Computed values

AuBSe2 in P3m1 (-4.5% biaxial strain in the (0001) plane) was studied in PBE+D3(BJ), where its average volume per atom equals 17.5 Å³/atom.
CoPtNi in P3m1, trigonal ([11$\bar{2}$0] axis strained uniaxially by +1.5%) was studied in SevenNet-l3i5 (machine-learned potential), where its average volume per atom equals 13.1 Å³/atom.
D019 Ti$_{3}$Ga in P6$_{3}$/mmc, hexagonal (+1.5% equibiaxial strain in (0001)) was studied in r²SCAN, where its average volume per atom equals 16.5 Å³/atom. As measured, unstrained Ti3Ga (P63/mmc) has a volume of 16.54 Å³/atom (diffraction).
Within EAM (force field), Fe$_{4}$Co$_{5}$Pt in Cmmm, orthorhombic ([001] axis strained uniaxially by -1%) is found to have an average volume per atom of 11.5 Å³/atom.